Simulation summary

rock-salt vanadium(III) nitride by GFN1-xTB (tight binding) → volume 8.3 Å³/atom; vs experimental value: volume 8.79 Å³/atom (diffraction)